Computed values

SevenNet-l3i5 (machine-learned potential) gives Se_Hg in α-mercury sulfide (1 in 12) (remark: doubtful: it includes the strain energy of another functional's geometry) a substitution energy E_sub of 0.99 eV.

mTASK gives Na_Al (1-fold site) in rhombohedral aluminum carbide (25% Na) a theoretical widest gap in the density of states around EF of 3.430 eV and a theoretical highest occupied to lowest unoccupied eigenvalue gap of 0.000 eV. Measurements on undoped Al4C3 (R-3m) find a band gap of 2.3 eV (single crystal, optical absorption).

r²SCAN predicts that neutral He_i in Ir4Ga3Al [No. 123] (32-atom cell, from the pure elements) has a formation enthalpy of 4.78 eV.

MACE-MPA-0 (machine-learned potential) predicts that Ni3AuBi8 [No. 148] has a Hill-averaged shear modulus GH of 20.10 GPa, a Young's modulus (Voigt–Reuss–Hill average) of 54.39 GPa, a C11 of 90.15 GPa, a C12 of 47.36 GPa, a C13 of 49.80 GPa and a C33 of 80.00 GPa.

rMS-RPBEl gives neutral V_Al (site 5 of 7) in Al7P3As4 [No. 160] (42-atom cell, from the pure elements) (remark: doubtful: it includes the strain energy of another functional's geometry) a formation enthalpy of 4.24 eV.

EAM (force field) gives WPtNi2 [No. 119] a C11 of 132.5 GPa, a C12 of 249.8 GPa, a C13 of 185.1 GPa, a C33 of 296.8 GPa and a C44 of 76.54 GPa.

BEEF-vdW gives the BaPtGe3(100) surface [No. 107] (4.6 Å film) (remark: doubtful: it includes the strain energy of another functional's geometry) a surface energy per unit area of 0.64 J/m^2.

GGA-PBEsol gives RbK5P2 [P3m1] a bulk modulus K of 15 GPa.

r²SCAN gives GdMnO3 [Pnma] (remark: not the ground state) an E_form of -2.98 eV/atom.

vdW-DF2 predicts that a (0001) slab of vanadium (about 11 Å thick, with Nb for the outermost V) has a DOS near EF (about ±0.2 eV) of 1.593 states/eV per atom.

DFT-LDA gives the Y5SiSe5(100) surface [No. 12] (18.2 Å film) (remark: doubtful: it includes the strain energy of another functional's geometry) a surface energy per unit area of 1.45 J/m^2.

MACE-MPA-0 (machine-learned potential) predicts that a neutral Ru vacancy in LaRu2In2B [P4/mmm] (24-atom cell, from the pure elements) has a formation enthalpy of 1.33 eV.

DFT-LDA predicts that YSc4AlN6 [C2/m] (remark: doubtful: the gap is so narrow that the bands may be crossed or inverted) has a theoretical lowest direct bandgap of 0.139 eV.

GGA-PBEsol gives a 2D form of MgPt3O8 [No. 166] (1 layer) (remark: doubtful: it includes the strain energy of another functional's geometry) an E_form of -0.70 eV/atom.

r2SCAN+D3(BJ)-ATM gives neutral V_Ga (site 3 of 3) in Ga7N3As4 [No. 146] (42-atom cell, from the pure elements) a formation enthalpy of 3.43 eV.

r²SCAN gives Pt2Ni [No. 139] an a-axis lattice constant of 2.745 Å, a lattice parameter c of 11.05 Å, a crystal density of 17.91 g/cm³, an average distance from each atom to its closest neighbor of 2.596 Å and a minimum distance between any two atoms of 2.596 Å.

HSE predicts that As_P in CaRuFeP2 [No. 119] (1 in 10) has a DOS near EF (about ±0.4 eV) of 0.242 states/eV per atom.

HISS predicts that GaAlS3 [No. 62] has a me* of 0.57 m_0.

MACE-MPA-0 (machine-learned potential) predicts that Sc4SiGeS2 [P2/m] has a volume per atom of 19.2 Å^3/atom.

HSE gives the strontium telluride(10-10) surface [No. 194] (15.9 Å film) an average distance from each atom to its closest neighbor of 3.303 Å, a separation of the film's two opposite outermost atomic planes of 14.42 Å and a minimum distance between any two atoms of 3.241 Å.

HSE predicts that PtGeS2Se [C2/m] has a theoretical widest gap in the density of states around EF of 1.784 eV and a theoretical highest occupied to lowest unoccupied eigenvalue gap of 1.784 eV.

r2SCAN+D3(BJ) gives vanadium(III) oxychloride [No. 59] a theoretical bandgap of 0.17 eV. In the lab, it shows a band gap of 2.0 eV (bulk).

AM05 predicts that the Ru2CuAl3(101) surface [No. 123] (11.4 Å film) has a work function of 3.68 eV.

HSE gives the K2CuCoH6(11-20) surface [No. 164] (8.3 Å film) a valence band maximum below the vacuum level of 4.10 eV.